hexagonal close-packed zirconium
functional: DFT-PBEsol
volume: 22 Å3/atom
measured: volume 23.28 Å³/atom (diffraction)

TaVCN (space group Pmm2), +1.5% uniaxial strain along [100]
functional: MACE-MPA-0 (machine-learned potential)
volume: 10 Å3/atom

Ti3SnO8 (space group Immm)
functional: r²SCAN+D3(BJ)
volume: 11 Å3/atom

BiSb3STe5 (space group R3m)
functional: MACE-MPA-0+D3(BJ) (machine-learned potential)
volume: 31 Å3/atom

CdTe (cadmium telluride)
functional: SCAN
volume: 35 Å3/atom
measured: volume 34.01 Å³/atom (diffraction)

L12 Pd3Au (space group Pm-3m), biaxial ε∥ = +1%, (110) plane
functional: DFT-r2SCAN
volume: 16 Å3/atom

ScGa2PO7 (space group Cm), under uniaxial strain of -1.5% in the [010] direction
functional: DFT (LDA)
volume: 11 Å3/atom

PtPdAu6 (space group P4/mmm), biaxial ε∥ = -2.4%, (001) plane
functional: MACE-MPA-0 (machine-learned potential)
volume: 17 Å3/atom

4H-silicon carbide, starting from P63mc structure 1
functional: DFT-r2SCAN
volume: 10 Å3/atom
measured: SiC (R3m): volume 10.34 Å³/atom (diffraction)

hcp copper, at a pressure of 6 GPa
functional: DFT-PBEsol
volume: 11 Å3/atom
measured: Cu (Fm-3m) at ambient pressure: volume 11.60 Å³/atom (diffraction)

EuZn2Ge2 (space group P4/nmm), +1.5% biaxial strain in the (110) plane
functional: DFT-PBEsol
volume: 19 Å3/atom

TiVO4 (space group P21/c), under uniaxial strain of -0.8% in the [100] direction
functional: DFT-PBE
volume: 10 Å3/atom

Hf3Co3Ge2Si (space group P-6)
functional: RPBE
remark: doubtful
volume: 15 Å3/atom

delta-TaN (space group Fm-3m)
functional: DFT (LDA)
volume: 10 Å3/atom
measured: TaN (P6/mmm): volume 11.28 Å³/atom (diffraction)

Ge3SiO8 (space group C2/m), under uniaxial strain of +1% in the [001] direction
functional: DFT-r2SCAN
volume: 9 Å3/atom

SrFeZrTiO6 (space group F-43m)
functional: PET-OMat-S (machine-learned potential)
volume: 13 Å3/atom

GaAl2As3 (space group P3m1), biaxial ε∥ = +1.2%, (0001) plane
functional: DFT-r2SCAN
volume: 23 Å3/atom

Ti2CrCN2 (space group P-3m1), biaxial ε∥ = -0.75%, (11-20) plane
functional: PET-OMat-S (machine-learned potential)
volume: 9 Å3/atom

ScAlO3 (scandium aluminate) (space group C2/m), biaxial ε∥ = +1.5%, (001) plane
functional: DFT-PBEsol
volume: 11 Å3/atom
measured: unstrained ScAlO3 (Pnma): volume 9.30 Å³/atom (293 K, diffraction)

SrMgSe2 (space group R-3m)
functional: PET-MAD-S 1.6 (machine-learned potential)
volume: 25 Å3/atom

La5Sn3 (space group P63/mcm)
functional: DFT-r2SCAN
volume: 35 Å3/atom

brownmillerite Sr2In2O5, under uniaxial strain of -0.8% in the [100] direction
functional: DFT-PBE
volume: 16 Å3/atom
measured: unstrained Sr2In2O5 (Ima2): volume 15.46 Å³/atom (diffraction)

NbW6 (space group C2/m)
functional: DFT-PBE
volume: 16 Å3/atom

CuTa2P3F3 (space group Cm)
functional: r²SCAN+rVV10
volume: 16 Å3/atom

CdZn3S2Te2 (space group Cmm2)
functional: AM05
volume: 25 Å3/atom

BiAlS3 (space group P21/m)
functional: DFT-PBEsol
volume: 23 Å3/atom

Zr10AlPb6Sn (space group P-31m)
functional: SevenNet-l3i5 (machine-learned potential)
volume: 23 Å3/atom

AuInSn2 (space group P-3m1)
functional: DFT-PBE
volume: 28 Å3/atom

AlSb (space group P4/mmm)
functional: DFT-PBEsol
volume: 22 Å3/atom
measured: AlSb (F-43m): volume 28.86 Å³/atom (diffraction)

Sc5InN6 (space group Cmmm), biaxial ε∥ = +1.5%, (100) plane
functional: PET-OMAD-S (machine-learned potential)
volume: 12 Å3/atom

BaPbZr2O6 (space group Amm2)
functional: DFT-PBEsol
volume: 15 Å3/atom

Sn2S3Se (space group Imm2), under uniaxial strain of -2.4% in the [100] direction
functional: DFT-r2SCAN
volume: 24 Å3/atom